Compound  Space group  System  measured  Theory  Remark  Result
TaW  Cmmm  -  -  r2SCAN  -  electronic density of states near the Fermi level (within about 0.2 eV) 0.750 states/eV per atom; mean Fermi velocity ⟨v$_F$⟩ 6.297 10⁵ m/s
TaCoW$_2$  F$\bar{4}$3m  ε$_{biax}$ = +2% in the (001) plane  -  PBEsol  not the ground state  V/N 15.2 Å3/atom
B2 RuGa  -  -  -  r2SCAN  without LO-TO splitting  highest Γ-point phonon frequency 219 cm-1
2H-BaMnO3  P63/mmc  +1.5% biaxial strain in the (0001) plane  unstrained BaMnO3 (P63/mmc): volume = 13.54 Å³/atom (diffraction)  PBEsol  -  V/N 13.9 Å3/atom
BSb  -  ultrathin sheet  -  LDA  -  vacuum work function 4.08 eV
Li2TaNbO6  R-3  -2.4% uniaxial strain along [0001]  -  rSCAN  doubtful  orientationally averaged effective hole mass (harmonic average) 0.867 m_0
RhCo  R-3m  at 3 GPa  -  rSCAN  -  electronic density of states near the Fermi level (within about 0.2 eV) 1.053 states/eV per atom; mean Fermi velocity ⟨v$_F$⟩ 4.166 10⁵ m/s; spin polarisation near the Fermi level -60.88 %; maximum site-projected spin moment 2.094 Bohr magnetons
Li$_3$Cu  Pm$\bar{3}$m  -  -  WC  -  polycrystalline Poisson's ratio ν (Hill average) 0.311; v$_L$ (polycrystal) 4.458 km/s; polycrystalline transverse sound velocity 2.332 km/s; Debye temperature Θ$_D$ from the average sound velocity 317.5 K
ordered Mg$_{0.5}$Cd$_{0.5}$SnP$_2$  I$\bar{4}$  -  -  PBEsol  -  electron effective mass 0.09 m_0
Zr$_4$CoAs  P4/mcc  -  -  PBE  -  formation energy from the elements -0.57 eV atom⁻¹
H$_2$NiSO$_5$  C2/c  under uniaxial strain of -1% in the [001] direction  -  PBE  -  net spin moment 0.22 μB/atom
In$_2$Al$_4$PAs$_5$  Cm  lattice parameters set to Ga$_2$Al$_4$PAs$_5$ values  -  PBEsol  -  orientationally averaged effective hole mass (harmonic average) 0.268 m_0
FeB  Pnma  -  saturation moment per atom = 0.56 μB (extrapolated to 0 K)  r2SCAN  -  net spin moment 0.89 μB/atom
HfSiO$_4$  F$\bar{4}$3m  -  HfSiO4 (phase not stated): electronic permittivity = 3.8  PBEsol  -  softest optical mode frequency at q = 0 (negative if unstable) 54.28 cm-1; average high-frequency dielectric constant 2.243; n$_∞$ (orientational average) 1.498; refractive index difference n$_e$ − n$_o$ 0.000
Co3In6Al3Ge  P63/mmc  -  -  PBE  -  formation energy from the elements 0.05 eV atom⁻¹
B2 LiHg  -  under uniaxial strain of +0.75% in the [110] direction  -  PBEsol  -  density 9.799 g/cm³; average distance from each atom to its closest neighbor 2.834 Å; minimum first-shell distance around Li 2.834 Å; longest Li–X distance (X = first-shell neighbor) 2.841 Å; average lateral strain -0.236 %
LaYSc$_2$O$_6$  P$\bar{3}$m1  -  -  PBEsol  doubtful  orientationally averaged effective hole mass (harmonic average) 1.605 m_0
GaIn$_5$N$_6$  P3m1  under uniaxial strain of -1.2% in the [0001] direction  -  PBEsol  -  V/N 14.7 Å3/atom
MoAg  Cmmm  -0.8% biaxial strain in the (001) plane  -  PET-OMat-S (machine-learned potential)  -  E$_{strained}$ − E$_{unstrained}$ 2.019 meV/atom; ⟨σ$_∥$⟩ (tension positive) -2.530 GPa
BiSbTe$_3$  -  ultrathin sheet  -  PBE0@PBE  -  ionization potential (IP) 5.71 eV
Zn2SSe  P3m1  -4.5% biaxial strain in the (0001) plane  -  MS2  -  orientationally averaged effective hole mass (harmonic average) 0.356 m_0
Ni6Ge2P  P-62m  at 6 GPa  -  LDA  -  V/N 10.8 Å3/atom
ZrTaNb$_4$N$_6$  P3m1  ε$_{biax}$ = -0.75% in the (0001) plane  -  PBE  -  electronic density of states near the Fermi level (within about 0.4 eV) 0.239 states/eV per atom
Hg$_2$ZnS$_2$Se  P3m1  under uniaxial strain of -2% in the [1$\bar{1}$00] direction  -  PET-OMat-S (machine-learned potential)  -  softest optical mode frequency at q = 0 (negative if unstable) 24.42 cm-1
LiSbS$_2$  C2/c  +1.6% axial strain along [010] at fixed cross-section  -  PBEsol  -  E$_{strained}$ − E$_{unstrained}$ 0.797 meV/atom; tension-positive uniaxial stress 0.961 GPa
Mn$_3$SO$_6$  R3  -  -  PBE+U  -  formation energy from the elements -1.69 eV atom⁻¹
ordered SnS$_{0.5}$Te$_{0.25}$Se$_{0.25}$  Pm  -  -  optB88-vdW  -  orientationally averaged effective hole mass (harmonic average) 0.623 m_0
VWS₄  Cm  lattice parameters set to NbWS₄ values  -  PBE+D3(BJ)  -  average distance from each atom to its closest neighbor 2.381 Å; average distance from the V site to its 6 nearest neighbors 2.377 Å
ordered HfS$_{1.25}$Te$_{0.5}$Se$_{0.25}$  -  ultrathin sheet  -  PBEsol  doubtful  vacuum work function 5.06 eV
β-Ti$_3$Au  -  ε$_{biax}$ = +1.6% in the (001) plane  -  WC  -  electronic density of states near the Fermi level (within about 0.2 eV) 1.014 states/eV per atom; E$_{strained}$ − E$_{unstrained}$ 6.446 meV/atom; ⟨σ$_∥$⟩ (tension positive) 4.558 GPa
Ge$_4$C  I$\bar{4}$m2  -  -  r2SCAN  -  electronic density of states near the Fermi level (within about 0.2 eV) 0.039 states/eV per atom
MnFe$_2$Ni$_9$  P$\bar{3}$m1  under uniaxial strain of -0.75% in the [1$\bar{1}$00] direction  -  PBEsol  -  electronic density of states near the Fermi level (within about 0.4 eV) 0.843 states/eV per atom; spin polarisation near the Fermi level -34.36 %; maximum site-projected spin moment 3.175 Bohr magnetons; E$_{strained}$ − E$_{unstrained}$ 0.562 meV/atom; tension-positive uniaxial stress -2.257 GPa